DFT results

Calculations on vanadium disulfide (#164) with LDA yield a volume of 15.5 Å³ per atom. Calculations on ErHfC₄ (#47) (+1.5% biaxial strain in the (010) plane) with PET-OMat-S (machine-learned potential) yield a volume of 10.5 Å³ per atom. With GFN1-xTB (tight binding), we obtain for ordered Ge₀.₂₅Si₀.₇₅ (#8) a volume of 22.5 Å³ per atom. With SCAN, we obtain for wurtzite magnesium oxide a volume of 11.7 Å³ per atom. In experiments on MgO (Fm-3m), the volume is 9.28 Å³/atom (77 K, diffraction). Calculations on CuGa₅Se₈ (#111) with PBEsol yield a volume of 23.1 Å³ per atom. Calculations on AlTaO4 (C2/m) (-1.2% biaxial strain in the (001) plane) with PBE yield a volume of 11.8 Å³ per atom. In the lab, unstrained AlTaO4 (C2/m) shows a volume of 11.73 Å³/atom (diffraction). With SevenNet-0 (machine-learned potential), we obtain for Li₂NbOsO₆ (#146) (-2.4% biaxial strain in the (0001) plane) a volume of 10.4 Å³ per atom. With PET-OMat-S (machine-learned potential), we obtain for NiO (R-3m) (+1% biaxial strain in the (0001) plane) a volume of 9.5 Å³ per atom. In the lab, unstrained NiO (Fm-3m) shows a volume of 9.11 Å³/atom (diffraction). With PET-OMat-S (machine-learned potential), we obtain for Hf₂Ti₂NbN₅ (#160) (+1% biaxial strain in the (0001) plane) a volume of 10.8 Å³ per atom. Calculations on Ta₅NbRu₆ (#12) (at 4 GPa) with PET-OMAD-S (machine-learned potential) yield a volume of 15.2 Å³ per atom. With PBEsol, we obtain for HfGeSi₂O₈ (#6) a volume of 9.4 Å³ per atom. Calculations on TlCrVO₄ (#59) with PBE+U yield a volume of 14.8 Å³ per atom.